Compound & Symmetry & System & experimental value & Method & Remark & Mean atomic volume [A^3/atom] \\
\hline
TaPtSi & No. 62 & - & - & vdW-DF-cx & - & 15 \\
Pb$_{2}$ZrSnO$_{6}$ & No. 25 & - & - & WC & - & 14 \\
chromium nitride & No. 194 & - & CrN (Fm-3m): volume 8.92 Å³/atom (diffraction) & r2SCAN meta-GGA & - & 8 \\
Ga2P2SnO8 & P-3 & - & - & BEEF-vdW & - & 16 \\
monoclinic hafnium oxide & - & -2.25% biaxial strain in the (001) plane & unstrained HfO2 (P21/c): volume 11.53 Å³/atom (diffraction) & DFT (PBEsol) & - & 11 \\
TaNb & No. 129 & - & - & DFT (PBEsol) & - & 18 \\
Sr$_{2}$LaSnO & No. 123 & - & - & HSE06 hybrid DFT & - & 27 \\
CI3F & Pnma & at 3 GPa & - & rVV10 & - & 27 \\
strontium nickelate & No. 186 & - & - & r2SCAN meta-GGA & - & 12 \\
CrIr3 & P63/mmc & +2.25% uniaxial strain along [0001] & - & DFT-LDA & doubtful & 13 \\
InZnBi & No. 8 & - & - & DFT (PBEsol) & - & 25 \\
Ca$_{4}$PbO$_{5}$ & No. 79 & - & - & r2SCAN meta-GGA & - & 15 \\
SnGe$_{5}$ & No. 8 & at 1.5 GPa & - & PET-MAD-S 1.6 (machine-learned potential) & - & 24 \\
K2NiF4-type barium orthostannate & - & +1% uniaxial strain along [110] & unstrained Ba2SnO4 (I4/mmm): volume 16.17 Å³/atom (diffraction) & r2SCAN meta-GGA & - & 17 \\
Sr$_{2}$Au$_{2}$Bi & No. 71 & - & - & r2SCAN+SOC & - & 29 \\
CaSrSc$_{4}$O$_{8}$ & No. 162 & - & - & MACE-MPA-0 (machine-learned potential) & - & 17 \\
CsAgC2 & P42/mmc & - & - & r2SCAN+D3(BJ) & - & 29 \\
Ti2ZrMoS8 & P2/m & - & - & r2SCAN+rVV10 & doubtful & 20 \\
FePdS$_{2}$ & No. 187 & -3% uniaxial strain along [0001] & - & DFT-LDA & - & 14 \\
Hf$_{3}$Rh$_{5}$ & No. 55 & - & volume 15.90 Å³/atom (diffraction) & DFT (PBEsol) & - & 16 \\
IrIn$_{2}$ & No. 70 & +1.5% biaxial strain in the (001) plane & - & r2SCAN meta-GGA & - & 20 \\
C$_{6}$H$_{4}$ClNO & No. 4 & at 1.5 GPa & - & r2SCAN+D3(BJ) & - & 10 \\
C$_{10}$H$_{4}$Br$_{2}$N$_{4}$S$_{4}$ & No. 14 & at 1 GPa & C10H4Br2N4S4 (P21/c) at ambient pressure: volume 15.41 Å³/atom (296 K, diffraction) & DFT-LDA & - & 13 \\
CsInSe & No. 129 & - & - & HSE06 hybrid DFT & - & 39 \\